Compound  Symmetry  measured  Functional  Remark  Volume [Å³/atom]
trigonal Cl$_{6}$CsHgTl  #149  -  GGA-PBEsol  -  34.4
hexagonal Ir$_{6}$MnW  #187  -  HSE  not the ground state  14.2
hexagonal GeIr$_{2}$Mg$_{4}$Si  #187  -  GGA-PBEsol  -  16.8
tetragonal Cu$_{2}$FeS$_{4}$Sn  #111  volume = 19.84 Å³/atom (diffraction)  GGA-PBEsol  -  19.2
triclinic Co$_{3}$O$_{12}$Te$_{4}$Zn  #2  -  HSE  not the ground state  12.2
Cd2Hg3Se2S3  Cm  -  PET-OMat-S (machine-learned potential)  -  28.1
monoclinic GeSSe$_{9}$Sn$_{4}$  #8  -  rVV10  -  26.0
rhombohedral Pt$_{2}$RhSc$_{4}$Zn  #166  -  GGA-PBEsol  -  17.2
orthorhombic Ag$_{5}$Au$_{2}$In$_{16}$Ni  #23  -  HSE  -  22.1
orthorhombic Cd$_{4}$SeTe$_{3}$  #38  -  r2SCAN0  -  33.1
cubic LiRuSiTa  #216  -  r²SCAN  -  13.6
MgGa2O4  R3m  -  SevenNet-0 (machine-learned potential)  -  10.7